Calculated properties

GFN1-xTB (tight binding) gives Si5C4Sn (R3m) (at 15 GPa) a V/N of 12.0 Å^3/atom.
SCAN predicts that InAlN2 (P3m1) has a calculated E_gap of 1.32 eV. As measured, Al0.5In0.5N (alloy, wurtzite, P63mc) has an optical gap of 2.56 eV (film, sputtered on sapphire, degenerate n-type 10^20-10^21 cm-3, Burstein-Moss shifted).
DFT (PBEsol) predicts that InAl3P4 (Pm) (at 1 GPa) has a V/N of 21.3 Å^3/atom.
r2SCAN meta-GGA gives TiV4Si3 (I4/mcm) (-2.4% biaxial strain in the (001) plane) a V/N of 12.9 Å^3/atom.
DFT (PBEsol) predicts that TiTaAlC (P-3m1) (+1.5% biaxial strain in the (0001) plane) has a unit cell dimension a of 3.104 Å, a length of lattice vector c of 13.64 Å, a crystallographic density Dx of 7.817 g/cc, a ⟨dNN⟩ of 2.322 Å, a minimum first-shell distance around Ta of 2.172 Å and a longest Ta bond length in the first coordination shell of 2.172 Å.
r2SCAN meta-GGA gives Au2InScF6 (Fm-3m) (remark: doubtful: it includes the strain energy of another functional's geometry) an E_f of -2.20 eV per atom.
GFN1-xTB (tight binding) predicts that tsumoite (BiTe) (-1.6% biaxial strain in the (0001) plane) has a V/N of 30.6 Å^3/atom. In experiments on unstrained BiTe (P-3m1), the volume is 33.94 Å³/atom (diffraction).
DFT-LDA predicts that MnCl2 (R-3m) (on the lattice of CoCl2) has a GH of 23.00 GPa, an aggregate Young's modulus Y (VRH) of 61.47 GPa, a second-order elastic constant C11 of 109.6 GPa, a second-order elastic constant C12 of 50.53 GPa, a second-order elastic constant C13 of 40.33 GPa and a second-order elastic constant C33 of 87.88 GPa.
DFT (PBEsol) gives Ti (Fm-3m) an average DOS within approximately ±0.4 eV of the Fermi level of 1.613 states/eV per atom.
MACE-MPA-0+D3(BJ) (machine-learned potential) predicts that LaAlH6 (R-3m) (+0.5% biaxial strain in the (0001) plane) has a strain energy per atom of 0.228 meV/atom and a mean in-plane normal stress in the tension-positive convention of 0.758 GPa.
PET-MAD-S 1.6 (machine-learned potential) gives CuInTe2 (P3m1) a V/N of 30.2 Å^3/atom. Measurements on CuInTe2 (I-42d) find a volume of 29.33 Å³/atom (diffraction).
PET-OMat-S (machine-learned potential) gives BiCu (P63/mmc) a V/N of 21.8 Å^3/atom.
GLLB-SC predicts that Ba4InNbO8 (C2/m) (at 3 GPa) has a calculated minimum direct energy gap of 4.752 eV.
DFT (PBE) gives RbLuSe2 (R-3m) (+6.75% shear strain between [11-20] and [1-100]) a lowest q = 0 optical phonon frequency ν_opt (minus sign if imaginary) of 58.65 1/cm.
HSE03 gives BaSn3O4 (Cm) (on the lattice of PbSn3O4) a calculated minimum direct energy gap of 1.286 eV.
MACE-MPA-0 (machine-learned potential) gives RuCo4Cu (C2/m) (-2.4% uniaxial strain along [100]) a strain energy per atom of 6.372 meV/atom and an applied uniaxial stress (σ > 0 for tension) of -7.298 GPa.
rigid-ion Morse (force field) gives SnSi3O8 (C2/m) a V/N of 9.2 Å^3/atom.
DFT (PBEsol) gives NbN (Fm-3m) (at 4.5 GPa) an average DOS within approximately ±0.2 eV of the Fermi level of 0.470 states/eV per atom and a ⟨vF⟩ of 8.562 10⁵ m/s.
DFT-LDA gives Hf2SiC (P4/mmm) a calculated E_gap of 0.00 eV.
DFT (PBEsol) predicts that a two-dimensional structure of MnI2 (remark: not the ground state) has a lowest q = 0 optical phonon frequency ν_opt (minus sign if imaginary) of 61.33 1/cm.
PBE+D3(BJ) gives Ta2O5 (Cmcm) a crystallographic density Dx of 7.387 g/cc, a ⟨dNN⟩ of 1.902 Å, a unit cell dimension a of 3.829 Å, a unit-cell edge length b of 10.08 Å, a length of lattice vector c of 10.30 Å and a Ta-site bond length averaged over the 5 nearest neighbours of 1.970 Å. Measurements on Ta2O5 (rhombic) find a density of 8.2 g/cm³.
PBE+D3(BJ) predicts that YTaBr7Cl (P1) (-1.2% biaxial strain in the (100) plane) has a unit cell dimension a of 6.514 Å, a length of lattice vector c of 7.687 Å, a crystallographic density Dx of 4.480 g/cc, a ⟨dNN⟩ of 2.536 Å, a minimum first-shell distance around Cl of 2.407 Å and a longest Cl bond length in the first coordination shell of 2.407 Å.
DFT-LDA predicts that wurtzite SiGe (P63mc) (-2.4% uniaxial strain along [11-20]) has a lowest q = 0 optical phonon frequency ν_opt (minus sign if imaginary) of 70.78 1/cm.
MACE-MPA-0 (machine-learned potential) gives HfSiC2 (P3m1) (remark: doubtful: it relaxed to a cell whose proportions differ from the given one's by over 8%) a V/N of 13.0 Å^3/atom.